tantalum molybdenum nitride TaMo₂N₃ [P-3m1, trigonal], at 9 GPa by r²SCAN -> lattice constant a 3.097 angstrom, c lattice constant 7.306 angstrom, mass per unit volume 11.35 g/cm^3, average nearest-neighbor distance 2.153 angstrom, distance from nitrogen to the closest atom in its first coordination shell 2.136 angstrom, maximum first-shell N–neighbour separation r_max 2.199 angstrom
KBi2 [Fd-3m] by r²SCAN -> lattice constant a 9.541 angstrom, mass per unit volume 6.991 g/cm^3, average nearest-neighbor distance 3.567 angstrom, distance from potassium to the closest atom in its first coordination shell 3.955 angstrom, maximum first-shell K–neighbour separation r_max 4.131 angstrom [experiment: a = 9.519 Å (cubic)]
GeSi5N8 [Pm], +2.4% uniaxial strain along [001] by GGA-PBEsol -> lattice constant a 7.663 angstrom, b lattice parameter 2.930 angstrom, c lattice constant 7.888 angstrom, mass per unit volume 3.543 g/cm^3, average nearest-neighbor distance 1.748 angstrom, distance from nitrogen to the closest atom in its first coordination shell 1.731 angstrom
tungsten dioxydifluoride [Pmc2₁, orthorhombic] by rev-vdW-DF2 -> lattice constant a 6.522 angstrom, b lattice parameter 3.886 angstrom, c lattice constant 7.703 angstrom, mass per unit volume 4.318 g/cm^3, average nearest-neighbor distance 1.820 angstrom, distance from tungsten to the closest atom in its first coordination shell 1.779 angstrom
CSnZr₂ MAX phase [P6₃/mmc, hexagonal], -0.75% (0001) biaxial strain by r²SCAN -> lattice constant a 3.354 angstrom, c lattice constant 14.72 angstrom, mass per unit volume 7.254 g/cm^3, average nearest-neighbor distance 2.507 angstrom, distance from zirconium to the closest atom in its first coordination shell 2.308 angstrom, maximum first-shell Zr–neighbour separation r_max 2.308 angstrom [experiment: unstrained CSnZr2 (211 MAX phase, P63/mmc): a = 3.358, c = 14.57 Å; unstrained CSnZr2 (P63/mmc): density 7.2 g/cm³ (theoretical density from lattice parameters)]
C₂SiZr [R3m, rhombohedral], +3% (0001) biaxial strain by GGA-PBE -> lattice constant a 3.414 angstrom, c lattice constant 16.71 angstrom, mass per unit volume 4.233 g/cm^3, average nearest-neighbor distance 1.999 angstrom, distance from carbon to the closest atom in its first coordination shell 1.897 angstrom, maximum first-shell C–neighbour separation r_max 2.240 angstrom
Hf₃S₃Se₅Ta, 2D sheet by LDA -> lattice constant a 3.553 angstrom, b lattice parameter 12.32 angstrom, average nearest-neighbor distance 2.526 angstrom, vertical height h between the lowest and highest atoms 3.272 angstrom, distance from selenium to the closest atom in its first coordination shell 2.574 angstrom, maximum first-shell Se–neighbour separation r_max 2.645 angstrom
titanium tungsten oxide TiWO₅ [Pmn2₁, orthorhombic], at 6 GPa by GGA-PBEsol -> lattice constant a 3.763 angstrom, b lattice parameter 3.801 angstrom, c lattice constant 12.39 angstrom, mass per unit volume 5.841 g/cm^3, average nearest-neighbor distance 1.809 angstrom, Ti-site bond length averaged over the 5 nearest neighbours 1.929 angstrom
Te [Pm-3m] by GGA-PBEsol -> lattice constant a 3.151 angstrom, mass per unit volume 6.771 g/cm^3, average nearest-neighbor distance 3.151 angstrom, distance from tellurium to the closest atom in its first coordination shell 3.151 angstrom, maximum first-shell Te–neighbour separation r_max 3.151 angstrom [experiment: Te (hexagonal-rhombohedral, P3121): density 6.24 g/cm³ (293 K)]
sodium lanthanum titanate [P4/mmm, tetragonal] by GGA-PBEsol -> lattice constant a 3.851 angstrom, c lattice constant 7.793 angstrom, mass per unit volume 5.082 g/cm^3, average nearest-neighbor distance 2.077 angstrom, distance from sodium to the closest atom in its first coordination shell 2.723 angstrom, maximum first-shell Na–neighbour separation r_max 2.840 angstrom
lanthanum yttriate [P3m1, trigonal] by GGA-PBEsol -> lattice constant a 3.780 angstrom, c lattice constant 17.70 angstrom, mass per unit volume 6.274 g/cm^3, average nearest-neighbor distance 2.331 angstrom, distance from yttrium to the closest atom in its first coordination shell 2.214 angstrom, maximum first-shell Y–neighbour separation r_max 2.552 angstrom
titanium cobalt palladium germanide Ti₃CoPd₂Ge₃ [Amm2, orthorhombic] by GGA-PBE -> lattice constant a 3.732 angstrom, b lattice parameter 11.46 angstrom, c lattice constant 6.386 angstrom, mass per unit volume 7.699 g/cm^3, average nearest-neighbor distance 2.496 angstrom
paraelectric lithium metatantalate, -2% [0001] uniaxial strain by GGA-PBEsol -> lattice constant a 5.214 angstrom, c lattice constant 13.39 angstrom, mass per unit volume 7.455 g/cm^3, average nearest-neighbor distance 1.977 angstrom, distance from tantalum to the closest atom in its first coordination shell 1.977 angstrom, maximum first-shell Ta–neighbour separation r_max 1.977 angstrom [experiment: unstrained LiTaO3 (trigonal, R-3c): a = 5.22, c = 13.763 Å; unstrained LiTaO3 (trigonal, R3c): density 7.45 g/cm³ (single crystal, 298 K)]
zinc orthosilicate phase II by GGA-PBE -> lattice constant a 7.123 angstrom, c lattice constant 6.518 angstrom, mass per unit volume 4.476 g/cm^3, average nearest-neighbor distance 1.751 angstrom, distance from oxygen to the closest atom in its first coordination shell 1.655 angstrom, maximum first-shell O–neighbour separation r_max 1.655 angstrom [experiment: a = 7.007, c = 6.464 Å (diffraction structure refinement); Zn2SiO4 (willemite, R-3): density 4.17 g/cm³ (X-ray density from cell)]
Ga7AlN8 [P3m1] by GGA-PBEsol -> lattice constant a 3.173 angstrom, c lattice constant 20.65 angstrom, mass per unit volume 5.786 g/cm^3, average nearest-neighbor distance 1.934 angstrom, distance from aluminum to the closest atom in its first coordination shell 1.895 angstrom, maximum first-shell Al–neighbour separation r_max 1.919 angstrom
ordered InSe₀.₅S₀.₅ [P6₃mc, hexagonal] by PBE+D3(BJ) -> lattice constant a 3.955 angstrom, c lattice constant 16.49 angstrom, mass per unit volume 5.065 g/cm^3, average nearest-neighbor distance 2.598 angstrom
K5AgSe3 [P-62m] by GGA-PBEsol -> lattice constant a 8.809 angstrom, c lattice constant 4.779 angstrom, mass per unit volume 2.794 g/cm^3, average nearest-neighbor distance 2.956 angstrom
AsGaInN [Pmm2, orthorhombic], -2% (100) biaxial strain by GGA-PBEsol -> lattice constant a 3.629 angstrom, b lattice parameter 3.776 angstrom, c lattice constant 5.344 angstrom, mass per unit volume 6.201 g/cm^3, average nearest-neighbor distance 2.171 angstrom, distance from nitrogen to the closest atom in its first coordination shell 2.055 angstrom
GeSn₅ [P3m1, trigonal], -3% [0001] uniaxial strain by GGA-PBEsol -> lattice constant a 4.558 angstrom, c lattice constant 10.77 angstrom, mass per unit volume 5.707 g/cm^3, average nearest-neighbor distance 2.724 angstrom, distance from germanium to the closest atom in its first coordination shell 2.625 angstrom, maximum first-shell Ge–neighbour separation r_max 2.728 angstrom
ordered W₀.₅Mo₀.₅Co₃ [P-6m2, hexagonal], -1.5% [11-20] uniaxial strain by GGA-PBE -> lattice constant a 5.102 angstrom, c lattice constant 4.100 angstrom, mass per unit volume 11.50 g/cm^3, average nearest-neighbor distance 2.472 angstrom, distance from cobalt to the closest atom in its first coordination shell 2.441 angstrom, maximum first-shell Co–neighbour separation r_max 2.632 angstrom
HfTa3Si4 [Pmm2], at 5 GPa by GGA-PBE -> lattice constant a 3.268 angstrom, b lattice parameter 8.060 angstrom, c lattice constant 4.879 angstrom, mass per unit volume 10.77 g/cm^3, average nearest-neighbor distance 2.661 angstrom, distance from hafnium to the closest atom in its first coordination shell 2.711 angstrom
platinum palladium nickel silicide PtPdNi₂Si₄ [Pm, monoclinic], +1.6% (001) biaxial strain by GGA-PBEsol -> lattice constant a 5.442 angstrom, b lattice parameter 3.491 angstrom, c lattice constant 5.712 angstrom, mass per unit volume 8.128 g/cm^3, average nearest-neighbor distance 2.347 angstrom, distance from nickel to the closest atom in its first coordination shell 2.341 angstrom
ordered SnS₁.₇₅Se₀.₂₅ [P3m1, trigonal], +2.4% (0001) biaxial strain by PBE+D3(BJ) -> lattice constant a 3.777 angstrom, c lattice constant 22.73 angstrom, mass per unit volume 4.600 g/cm^3, average nearest-neighbor distance 2.622 angstrom, distance from selenium to the closest atom in its first coordination shell 2.708 angstrom, maximum first-shell Se–neighbour separation r_max 2.708 angstrom
thallium indium sulfide TlInS₃ [R3m, rhombohedral] by PBE+D3(BJ) -> lattice constant a 3.879 angstrom, c lattice constant 25.86 angstrom, mass per unit volume 6.141 g/cm^3, average nearest-neighbor distance 2.619 angstrom, distance from thallium to the closest atom in its first coordination shell 2.591 angstrom, maximum first-shell Tl–neighbour separation r_max 2.924 angstrom